Formula & Symmetry & Case & Functional & Remark & Result & experimental value \\
\hline
Cd$_3$Cl$_3$P & Pm & S-for-P substitution, 1 out of 4 & DFT-HSE06 & - & calculated largest eigenvalue gap in the neighborhood of the Fermi level 2.011 eV; calculated electronic gap between occupied and empty levels 0.000 eV & undoped Cd3Cl3P (phase not stated): optical gap = 2.7 eV (UV-visible absorption) \\
Ba$_6$Ni$_5$O$_{15}$ (barium nickel oxide) & R32 & Lu-for-Ba substitution (8-fold site), 1 out of 6 & SCAN & - & calculated largest eigenvalue gap in the neighborhood of the Fermi level 0.944 eV; calculated electronic gap between occupied and empty levels 0.944 eV & - \\
SrTa$_4$O$_{11}$ (strontium tantalum oxide) & P6$_3$22 & Na-for-Ta substitution (site 1 of 2), 1 out of 8 & TPSSh & - & calculated largest eigenvalue gap in the neighborhood of the Fermi level 3.294 eV; calculated electronic gap between occupied and empty levels 0.000 eV; total spin magnetic moment of the cell 4 μB; largest on-site spin moment 0.481 μB & - \\
IO$_6$RhSr & P312 & neutral interstitial F, 27-site supercell & DFT-r2SCAN & - & calculated largest eigenvalue gap in the neighborhood of the Fermi level 1.606 eV; calculated electronic gap between occupied and empty levels 0.170 eV & - \\
Li3NpO4 & Fmmm & Ag substituting for Li (site 1 of 3), 1 in 12 & DFT-HSE06 & doubtful & calculated largest eigenvalue gap in the neighborhood of the Fermi level 2.879 eV & - \\
Y$_3$Sc$_5$N$_8$ (yttrium scandium nitride) & Pm & neutral Y antisite on the Sc site (site 3 of 5), 32-site supercell & DFT-r2SCAN & - & calculated largest eigenvalue gap in the neighborhood of the Fermi level 0.347 eV; calculated electronic gap between occupied and empty levels 0.347 eV & - \\
sodium calcium pyrophosphate & P-1 & Ge-for-P substitution (site 2 of 2), 1 out of 8 & DFT-r2SCAN & - & calculated largest eigenvalue gap in the neighborhood of the Fermi level 4.341 eV; calculated electronic gap between occupied and empty levels 1.014 eV & - \\
double perovskite strontium aluminum tantalate & - & Au-for-Ta substitution, 1 out of 4 & DFT-HSE06 & - & calculated largest eigenvalue gap in the neighborhood of the Fermi level 3.272 eV; calculated electronic gap between occupied and empty levels 3.272 eV & - \\
copper gallium oxide & Pna2$_1$ & In-for-Ga substitution, 25% In doping & sX-LDA & - & calculated largest eigenvalue gap in the neighborhood of the Fermi level 1.442 eV; calculated electronic gap between occupied and empty levels 1.442 eV & CuGaO2 (Pna21): optical gap = 1.47 eV (at an unstated temperature, by diffuse reflectance, on a powder) \\
Na$_3$Mg$_2$BiO$_6$ (sodium magnesium bismuth oxide) & C2/m & neutral interstitial Li, 36-site supercell & DFT-r2SCAN & - & calculated largest eigenvalue gap in the neighborhood of the Fermi level 2.781 eV; calculated electronic gap between occupied and empty levels 0.043 eV & - \\
GaAl$_2$P$_3$ (gallium aluminum phosphide) & P31m & Ge-for-Ga substitution, 1 out of 6 & DFT-HSE06 & - & calculated largest eigenvalue gap in the neighborhood of the Fermi level 1.720 eV; calculated electronic gap between occupied and empty levels 0.000 eV & - \\
CCsFO$_3$Pb & P-6m2 & Sn-for-Pb substitution, 1 out of 6 & DFT-HSE06 & doubtful: the cell's symmetry or starting geometry may have kept it from a lower structure & calculated largest eigenvalue gap in the neighborhood of the Fermi level 4.207 eV; calculated electronic gap between occupied and empty levels 4.207 eV & undoped CCsFO3Pb (P-6m2): band gap = 4.15 eV \\